We ran r2SCAN on Pd₅Zn in C2/m and found that its cell volume per atom is 14.6 Å^3/atom.
We ran mBEEF on RbScGeBr₃Cl₃ in P1 and found that its cell volume per atom is 33.7 Å^3/atom.
We ran AM05 on 4H-SiC (under biaxial strain of -1.5% in the (10-10) plane) and found that its cell volume per atom is 10.2 Å^3/atom. Experimentally, unstrained SiC (R3m) has a volume of 10.33 Å³/atom (diffraction).
We ran PET-MAD-S 1.6 (machine-learned potential) on YTeF in R-3m and found that its cell volume per atom is 24.5 Å^3/atom.